Simulation summary

| Compound | Space group | Functional | Volume [Å³ per atom] | measured |
|---|---|---|---|---|
| PbGeS2 | Pmc21 | r2SCAN+rVV10 | 23.2 | - |
| Mg₂CdSe₃ | Cc | HSE06 hybrid DFT | 27.2 | - |
| Ru2SiB2 | I4/mmm | r2SCAN meta-GGA | 10.3 | - |
| Cd₃BeSe₄ | I4̄2m | HSE06 hybrid DFT | 25.4 | - |
| Nb₂CS MAX phase | P6₃/mmc | DFT (PBEsol) | 13.4 | - |
| ferroelectric lithium tantalate | - | r2SCAN meta-GGA | 10.5 | volume 10.57 Å³/atom (293 K, diffraction) |
| Sr₈Al₁₁NbO₂₄Se₂ | P4̄ | r2SCAN meta-GGA | 17.6 | - |
| MgSn₂O₃ | Pnma | HSE06 hybrid DFT | 15.8 | - |
| In2MoO6 | P321 | r2SCAN meta-GGA | 12.2 | - |
| ScTaRu₂ | Fm3̄m | r2SCAN meta-GGA | 15.8 | - |
| La₂SF₄ | R3̄m | HSE06 hybrid DFT | 16.2 | - |
| Sc₄Co₃Ru | Im3̄m | r2SCAN meta-GGA | 15.6 | - |